First-principles data

* IrCr₂AsO₈ [Cmmm, no. 65]: MACE-MPA-0 (machine-learned potential) (remark: without LO-TO splitting) highest zone-center phonon frequency 763 cm⁻¹
* AlB2-type HfB2 [P6/mmm]: DFT-PBEsol (remark: without LO-TO splitting) highest zone-center phonon frequency 823 cm⁻¹
* ScAg2AsS4 [P2/m]: PET-MAD-S 1.6+D3(BJ) (machine-learned potential) (remark: without LO-TO splitting) highest zone-center phonon frequency 297 cm⁻¹
* Ag2ZnSi2 [C2/m]: HISS (remark: without LO-TO splitting) highest zone-center phonon frequency 458 cm⁻¹
* Mg3Sn2ZnO6 [P4mm]: MACE-MPA-0+D3(BJ) (machine-learned potential) (remark: without LO-TO splitting) highest zone-center phonon frequency 652 cm⁻¹
* Ni₂AuZn [I4/mmm, no. 139]: PET-OMat-S (machine-learned potential) (remark: without LO-TO splitting) highest zone-center phonon frequency 230 cm⁻¹
* Pt₂Zn [P6₃/mmc, no. 194]: DFT-HSE06 (remark: without LO-TO splitting) highest zone-center phonon frequency 211 cm⁻¹
* BNH₂ [P4₃2₁2, no. 96], at p = 2 GPa: r2SCAN+D3(BJ) (remark: without LO-TO splitting) highest zone-center phonon frequency 3603 cm⁻¹ [experiment: BNH2 (P43212) at ambient pressure: highest zone-centre phonon = 3442 cm⁻¹ (105 K, ATR infrared spectroscopy)]